Computed values

In the lab, MgO (Fm-3m) shows a band gap of 7.7 eV (approximate). When MgO (R3m) is calculated with HSE06, the theoretical band gap is 5.25 eV.

When CdAg3 (P6_3/mmc) (+1.5% biaxial strain in the (0001) plane) is calculated with r²SCAN, the DOS within ~0.2 eV of EF is 0.255 states/eV per atom, the E_strain is 2.608 meV per atom and the average in-plane normal stress (+ tensile, − compressive) is 1.761 GPa.

We ran vdW-DF2 on ZrAu3 (Pmmn) and found that its average volume per atom is 20.6 A^3/atom.

We ran HSE06 on LiAgIn2Se4 (I-4) (+2% biaxial strain in the (100) plane, other dimensions held) and found that its theoretical smallest valence-to-conduction band gap at the same k-point is 1.718 eV, its directional harmonic mean hole mass ⟨1/mh*⟩⁻¹ is 0.412 m₀, its E_strain is 5.621 meV per atom and its average in-plane normal stress (+ tensile, − compressive) is 1.580 GPa.

We ran HSE06 on Cs2SnCl2At2 (I4/mmm) and found that its average volume per atom is 45.1 A^3/atom.

Experimentally, BaIrIn2 (Cmcm) has a = 4.433, b = 11.513, c = 8.06 Å (diffraction, on the paper's own axes). When BaIrIn2 (Cmcm) (at 1 GPa) is calculated with r²SCAN, the cell length a is 4.473 Å, the b is 11.46 Å, the unit cell dimension c is 8.037 Å, the density is 9.014 g/cm^3, the average nearest-neighbor distance is 2.871 Å and the minimum first-shell distance around Ir is 2.796 Å.

We ran optPBE-vdW on Be2SnPbAs4 (I-4) and found that its average volume per atom is 23.7 A^3/atom.

We ran RPA@r2SCAN on YGe (F-43m) and found that its energy per atom referenced to the Cmcm structure is 1156 meV per atom.